zirconium nitride (ZrN) (Fm-3m), on the lattice of TiN by r2SCAN => near-Fermi-level density of states (DOS, window half-width ≈ 0.2 eV) 0.249 states/eV per atom, avg. Fermi velocity v_F 12.57 10⁵ m/s, Hill-averaged shear modulus G_H 254.6 GPa, Hill-averaged Young's modulus 675.6 GPa, C11 1449 GPa, C12 249.4 GPa [expt.: unstrained ZrN (fcc, Fm-3m): Young's modulus = 510 GPa; unstrained ZrN (rock salt, Fm-3m): shear modulus = 153 GPa (average shear modulus)]
A15 AuTi₃, +0.8% biaxial strain in the (001) plane by EAM (force field) => V/N 18.6 A^3/atom [expt.: unstrained AuTi3 (Pm-3n): volume = 16.54 Å³/atom (diffraction)]
ZnMg₅S₅Se (P2) by PBEsol (remark: doubtful) => CBM effective mass 0.23 m_0
In3PSb2 (I-4m2), +1% biaxial strain in the (001) plane by PBE+D3(BJ) => lowest q = 0 optical phonon frequency ν_opt (minus sign if imaginary) 34.32 cm⁻¹
silver copper chloride (AgCuCl₂) (P3m1) by AM05 (remark: without LO-TO splitting) => ω_max(Γ) 248 cm⁻¹
PbSi₄C₇ (P-6) by PBE+D3(BJ) => unit cell dimension a 5.334 angstrom, lattice parameter c 6.533 angstrom, ρ 4.164 g/cm³, average nearest-neighbor distance ⟨d_NN⟩ 1.697 angstrom, distance from lead to the closest atom in its first coordination shell 2.178 angstrom, maximum first-shell bond length around lead 2.178 angstrom
Sn₂CSiO₈ (Cmmm) by PBEsol => V/N 11.0 A^3/atom
L12 Cu₃Pt, at 7.5 GPa by revPBE (remark: doubtful) => near-Fermi-level density of states (DOS, window half-width ≈ 0.2 eV) 0.421 states/eV per atom, avg. Fermi velocity v_F 5.600 10⁵ m/s